Calculated properties

| Compound | Space group | Case | Functional | Remark | Result | experimental value |
|---|---|---|---|---|---|---|
| SiGe | P-3m1 | +1.2% uniaxial strain along [0001] | r2SCAN | - | strain energy 1.801 meV atom⁻¹; tension-positive uniaxial stress 2.296 GPa | - |
| HfO₄Sn | I4₁/amd | - | PBE0@PBE | - | theoretical lowest direct bandgap 4.969 eV | - |
| GaBP2 | P3m1 | +2.4% biaxial strain in the (0001) plane | LDA | doubtful | m_e* 0.34 mₑ | - |
| CaGeO₃ (calcium metagermanate) | R-3c | - | PBEsol | - | min. optical phonon freq. at Γ (imag. as negative) 50.44 cm-1 | - |
| L12 scandium trialuminide | - | - | MACE-MPA-0 (machine-learned potential) | - | volume per atom 17.3 Å³ per atom | - |
| Si (silicon) | - | at 1.5 GPa | spline MEAM (force field) | - | volume per atom 19.7 Å³ per atom | Si (Fd-3m) at ambient pressure: volume 20.02 Å³/atom (300 K, diffraction) |
| K3NaCl4 | Pm-3m | - | PBEsol | - | v_t (polycrystal) 2.298 km/s; Debye temperature from elastic constants 249.4 K | - |
| rutile tin dioxide | - | started as rutile | PBE | - | E_f -1.64 eV/atom | formation enthalpy -580.7 kJ/mol (tetragonal, 298 K) |
| CdPbSe₂ | R-3m | - | revPBE | - | theoretical band gap 0.64 eV | - |
| zinc-blende cadmium sulphide | F-43m | - | PBEsol+D3 | - | volume per atom 24.3 Å³ per atom | volume 24.81 Å³/atom (diffraction) |
| CdTe (cadmium telluride) | - | -1% biaxial strain in the (110) plane | PBEsol | - | Poisson's ratio from the Hill-averaged bulk and shear moduli 0.357; polycrystalline longitudinal sound velocity 3.262 km/s; v_t (polycrystal) 1.540 km/s; Debye temperature from elastic constants 159.3 K | unstrained CdTe (F-43m): Debye temperature 160 K (calorimetric, limit T to 0 K); unstrained CdTe (zincblende, F-43m): Poisson's ratio 0.41, longitudinal speed of sound 3.4 km/s (300 K), transverse speed of sound 1.7 km/s (300 K) |
| NaNCO | R3m | - | PBEsol | - | directional harmonic mean hole mass ⟨1/m_h*⟩⁻¹ 2.434 mₑ; c11 35.78 GPa; c12 13.21 GPa; c13 20.56 GPa; c33 93.20 GPa | - |